With r²SCAN, we obtain for hexagonal RuOs intermetallic (P-6m2, no. 187) an E_f of -0.01 eV atom⁻¹. Calculations on monoclinic Hg3TeSe2 (Cc, no. 9) with HSE06+D3 yield an E_f of -0.24 eV atom⁻¹. Calculations on chalcostibite CuSbS2 with HSE yield an E_f of -0.31 eV atom⁻¹. As measured, it has a formation enthalpy of -119 kJ/mol (298 K, EMF). With r²SCAN+rVV10, we obtain for orthorhombic CdSiN2 (Pna2_1, no. 33) an E_f of -0.79 eV atom⁻¹. Calculations on rhombohedral Tb2Co2Ni15 intermetallic (R-3m, no. 166) with r²SCAN yield an E_f of -0.17 eV atom⁻¹. With r²SCAN, we obtain for orthorhombic Cu6Al5 intermetallic (Cmmm, no. 65) an E_f of -0.15 eV atom⁻¹. Calculations on orthorhombic Sm3Ga4 intermetallic (Immm, no. 71) with r²SCAN yield an E_f of -0.77 eV atom⁻¹. Calculations on Heusler Co2MnSb (Fm-3m) with r²SCAN yield an E_f of -0.17 eV atom⁻¹. With r²SCAN, we obtain for MgV4O10 (P21/m) an E_f of -2.61 eV atom⁻¹. Calculations on tetragonal TaMnPt2 intermetallic (P4/mmm, no. 123) with r²SCAN yield an E_f of -0.72 eV atom⁻¹. With HSE, we obtain for orthorhombic SrSi2O5 (Cmce, no. 64) an E_f of -2.91 eV atom⁻¹. With GGA-PBEsol, we obtain for monoclinic YCu8Ga7O16 (yttrium copper gallium oxide) (C2/m, no. 12) an E_f of -1.47 eV atom⁻¹. With vdW-DF-cx, we obtain for tetragonal ErMn2Ge2 (erbium manganese germanide) (I4/mmm, no. 139) an E_f of -0.52 eV atom⁻¹. With r²SCAN, we obtain for Mo4Co2C (Fd-3m) an E_f of -0.01 eV atom⁻¹. Calculations on orthorhombic Sc3Sb2Se (Immm, no. 71) with r²SCAN+rVV10 yield an E_f of -1.37 eV atom⁻¹. Calculations on orthorhombic La4PdSi3 (lanthanum palladium silicide) (Pmm2, no. 25) with r²SCAN yield an E_f of -0.78 eV atom⁻¹. With r²SCAN, we obtain for tetragonal Sc8OsV7O32 (scandium osmium vanadium oxide) (I-4, no. 82) an E_f of -2.96 eV atom⁻¹. With r²SCAN+rVV10, we obtain for monoclinic K16GeSi7Se8S16 (Cm, no. 8) an E_f of -1.23 eV atom⁻¹. With HSEsol, we obtain for cubic Mg24CdZn7Te32 (magnesium cadmium zinc telluride) (P-43m, no. 215) an E_f of -0.90 eV atom⁻¹. With r²SCAN+rVV10, we obtain for MgB4 (Pnma) an E_f of -0.17 eV atom⁻¹. In experiments on MgB4 (Pnma), the formation enthalpy is -0.1527 eV/atom (calorimetry). With GGA-PBEsol, we obtain for Cu6ZnGe (P-6m2) an E_f of -0.06 eV atom⁻¹. With HSE, we obtain for Ba8Zr3Sb4O24 (I4/mmm) an E_f of -2.67 eV atom⁻¹. With r²SCAN, we obtain for tetragonal La2RhAl4Si2 (lanthanum rhodium aluminum silicide) (I4/mmm, no. 139) an E_f of -0.76 eV atom⁻¹. Calculations on Ca3Pt2P3 (Cmcm) with r²SCAN yield an E_f of -1.24 eV atom⁻¹.